First-principles data

DFT (PBEsol) predicts that HfSiC2 (#156) (in the unit cell of TiSiC2) has a mean distance to the nearest neighbour of 1.901 Å and a mean distance from the Hf site to its 4 nearest neighbours of 2.051 Å.

SevenNet-l3i5 (machine-learned potential) gives TiMo3N4 (#10) (remark: without LO-TO splitting) a top optical phonon of 534 cm-1.

DFT (PBEsol) gives Pd7Se2 (P21/c) (-1.2% biaxial strain in the (010) plane) a lattice constant a of 5.463 Å, a lattice constant b of 5.434 Å, a lattice constant c of 9.243 Å, a density of 10.95 g/cm³, a mean distance to the nearest neighbour of 2.460 Å and a shortest distance from Se to its first shell of neighbours of 2.437 Å. When Pd7Se2 (P21/c) is measured, a = 5.495, b = 5.37, c = 9.441 Å (diffraction, on the paper's own axes).

PBE+D3(BJ) predicts that LiAgGeS3 (#4) has a theoretical smallest direct gap of 1.660 eV.